Compound; Space group; Case; experiment; Functional; Remark; Highest-frequency Γ mode without LO–TO splitting [cm-1]
C10H12O8; #2; at 3 GPa; -; rVV10; without LO-TO splitting; 3155
Al5AgMoNb; #25; -; -; hybrid DFT (HSE06); without LO-TO splitting; 380
Sc2Pd3Ag; P4mm; -; -; SevenNet-0 (machine-learned potential); without LO-TO splitting; 208
Zn2CuAu; #59; -1.6% biaxial strain in the (001) plane; -; DFT (r2SCAN); without LO-TO splitting; 211
Sn2Cu2YCa; #164; -; -; PET-MAD-S 1.6 (machine-learned potential); without LO-TO splitting; 199
PbCd2Se2Te; #156; -; -; DFT (PBEsol); without LO-TO splitting; 179
GaIn3Mg2O8; #166; -; -; SevenNet-0 (machine-learned potential); without LO-TO splitting; 586
NbSiC2; R3m; -; -; r²SCAN+rVV10; without LO-TO splitting; 846
tiemannite (mercury selenide); -; -; highest zone-centre phonon = 133 cm⁻¹ (90 K, Raman scattering); rev-vdW-DF2; without LO-TO splitting; 115
ZnCo3Mn2; #164; -; -; MACE-MPA-0 (machine-learned potential); without LO-TO splitting; 253
Ni2AuZn; I4/mmm; -; -; DFT (PBEsol); without LO-TO splitting; 244
Li2HCl; #166; +3% biaxial strain in the (0001) plane; -; DFT (PBEsol); without LO-TO splitting; 729